Computed values

Compound; Symmetry; Case; Functional; Remark; Result; observed
wurtzite gallium monophosphide; -; -; HSE06@PBE; -; computed band gap E_g 2.1 eV; GaP (P63mc): band gap 2.19 eV (nanostructure, film, 10 K, photoluminescence excitation)
MoAu; R-3m; -; DFT-PBE; -; "N(E) within ~0.4 eV of E_F 1.428 states/eV per atom; free-carrier plasma energy averaged over all directions 6.342 eV; bare in-plane plasma frequency ω_p,ab 6.332 eV; ħω_p,c 6.360 eV; ⟨ρλ⟩ (orientational average) 5.100 10⁻¹⁶ Ω m²; basal-plane ρλ 5.131 10⁻¹⁶ Ω m²"; -
θ-Al2Cu; I4/mcm; point defect Pd_Cu, 1/8 substitution; rVV10; doubtful: it includes the strain energy of another functional's geometry; ΔE_sub -1.0 eV; -
ordered Hf0.5Zr0.5N; C2/m; (010)-oriented surface, t_film = 8.0 Å; DFT-PBEsol; -; N(E) within ~0.2 eV of E_F 0.563 states/eV per atom; -
rubidium bromide (RbBr); Pm-3m; (110)-oriented surface, t_film = 5.6 Å; PBE+D3(BJ); -; computed band gap E_g 3.9 eV; bulk RbBr (Fm-3m): band gap 7.7 eV (single crystal)
GaAlNAs; P3m1; (11-20) surface, 3.6 Å film; PW91; -; CBM depth below vacuum 3.1 eV; -
ordered Ta0.6Nb0.4C; C2/m; -; r2SCAN+rVV10; -; N(E) within ~0.4 eV of E_F 0.316 states/eV per atom; -
Ti6TaNbSi8; Cmmm; -; DFT-PBE; -; atomic volume 15 Å3/atom; -
In3Ga2P2As3; R3m; Te substituting for As (site 3 of 3), 11.1% Te; DFT-PBEsol; -; "unit-cell edge length a 4.160 Å; lattice parameter c 51.19 Å; avg. dopant–NN distance (4 neighbors) 2.799 Å; per-atom volume change ΔV/V_0 2.485 %"; -
ordered CaSe0.5Te0.5; R3m; (11-20)-oriented surface, t_film = 9.5 Å; rev-vdW-DF2; doubtful: it includes the strain energy of another functional's geometry; E_surf 0.5 J/m^2; -
wurtzite ZnSe; P63mc; (10-10) surface, 10.5 Å film; DFT (LDA); doubtful: it includes the strain energy of another functional's geometry; E_surf 0.5 J/m^2; ZnSe (F-43m): surface energy 0.6 J/m² ((110) face, fracture energy, fracture experiments)
SiGeO4; Cmmm; neutral O vacancy (next to 2 Ge and 1 Si), 24-atom cell, from the pure elements; SevenNet-0 (machine-learned potential); -; energy of formation 4.8 eV; -